Computed values

AuRb2Br [Cmcm] by r2SCAN => hole mass (harmonic mean over directions) 0.901 m_e
Be3Fe [P4/mmm], +0.8% [110] uniaxial strain by r2SCAN+SOC (remark: not the ground state) => density of states within about 0.4 eV of the Fermi level 0.391 states/eV per atom, largest spin moment on one atom 1.619 μB, largest orbital moment on one atom, in size 0.026 μB
KRbMgZn2Se4 [Cm] by PBEsol => mean electron mass 0.19 m_e
GaInB2P4 [Amm2] by BEEF-vdW => lowest optical phonon at the zone centre (negative if imaginary) 60.79 cm⁻¹
AlGaHf [Imma] by optB86b-vdW => density of states within about 0.2 eV of the Fermi level 0.324 states/eV per atom
SnPb4Te5 [Immm] by PBEsol (remark: doubtful) => mean electron mass 0.12 m_e
GaIn2Ag3Te6 [C2] by r2SCAN+D3(BJ)-ATM (remark: doubtful: the gap is so narrow that the bands may be inverted) => mean electron mass 0.04 m_e
Cu3S2 [R32], cell parameters taken from Pd3S2 by HSE06 => calculated band gap 0.00 eV
calcium fluoride [Pnnm] by PBEsol => energy relative to the fluorite structure 63.69 meV/atom
Al2SnFe3 [P4/mmm] by HSE06 => density of states within about 0.2 eV of the Fermi level 0.269 states/eV per atom, spin polarisation near the Fermi level 15.61 %, largest spin moment on one atom 2.893 μB
GaY2Lu2N5 [R-3m] by PBEsol => shear modulus (Hill average) 88.76 GPa, Young's modulus (Hill average) 229.0 GPa, elastic constant C11 320.7 GPa, elastic constant C12 132.0 GPa, elastic constant C13 94.09 GPa
Ca4AsSeSCl [I-4m2], -0.5% [100] uniaxial strain by PET-MAD-S 1.6 (machine-learned potential) => volume 25.2 Å³/atom
GaCu2Rh [P4/mmm], +2% [110] uniaxial strain by HSE06 => calculated band gap 0.00 eV
rocksalt calcium oxide by r2SCAN => shear modulus (Hill average) 82.11 GPa, Young's modulus (Hill average) 199.7 GPa, elastic constant C11 234.6 GPa, elastic constant C12 58.38 GPa, elastic constant C44 78.34 GPa; vs measured: shear modulus 81 GPa, Young's modulus 181 GPa (polycrystal, 273 K), C11 224 GPa (cubic), C12 62 GPa, C44 81 GPa (NaCl type, single crystal, 298 K, adiabatic)
rubidium azide [I4/mcm], cell parameters taken from KN3 by HSE06+BSE => binding energy of the lowest direct exciton 2.851 eV, refractive index at 589 nm with excitons 1.747
Tl2MgCl4 [C2/m] by LDA => mean electron mass 0.82 m_e
Mg3GeSe4 [I-42m] by DD-r2SCANH => calculated band gap 2.24 eV
ZrAl2Ga [I4/mmm] by PBEsol => volume 17.2 Å³/atom
Al2ZnB6 [P6/mmm] by HSE06 => energy of formation 0.04 eV/atom
Li2NaP [Fm-3m] by PBEsol => mean electron mass 0.31 m_e
PtLaSiN [P4/nmm] by HISS => volume 16.4 Å³/atom
RhRb2CsF6 [R-3] by PBEsol+DMFT => largest lasting moment of a d shell in the paramagnet 0.000 μB, largest instantaneous moment of a d shell 0.793 μB
thallium(I) orthovanadate [Imm2], +0.75% [100] uniaxial strain by MN12-SX => calculated band gap 3.39 eV
Mn2Ge2STe3 [R3m] by HSE06 (remark: not the ground state) => calculated band gap 0.44 eV
ordered Si0.5Ge0.125Sn0.375 [R3m], -2% equibiaxial strain in (0001) by HSE06 => volume 24.8 Å³/atom
zinc oxide [P6_3mc], +1% equibiaxial strain in (11-20) by HSE06 => lattice constant a 3.251 Å, lattice constant c 26.61 Å, density 5.607 g/cm³, mean distance to the nearest neighbour 1.984 Å, shortest distance from Zn to its first shell of neighbours 1.983 Å, longest distance from Zn to its first shell of neighbours 1.990 Å; vs measured: unstrained ZnO (zincite, P63mc): density 5.6 g/cm³ (synthetic)
NaCl-type tin arsenide, P = 2 GPa by LDA => density of states within about 0.2 eV of the Fermi level 0.298 states/eV per atom, mean Fermi velocity 15.57 10⁵ m/s
Mn2LuO6 [P-31m] by PBEsol+SOC => density of states within about 0.2 eV of the Fermi level 0.484 states/eV per atom, largest spin moment on one atom 2.379 μB, largest orbital moment on one atom, in size 0.024 μB
NaK3Cs2H4F2 [C2], biaxially strained by +1.5% in the (001) plane, cell otherwise fixed by HSE06 => calculated band gap 4.15 eV
TaCu3 [Pm-3m] by HSE06 => calculated band gap 0.00 eV
Al2Fe7 [P-3m1], P = 9 GPa by rev-vdW-DF2 => calculated band gap 0.00 eV
RuTi2Si2 [Immm], biaxially strained by +1.6% in the (001) plane, cell otherwise fixed by HSE06 => lowest optical phonon at the zone centre (negative if imaginary) 133.7 cm⁻¹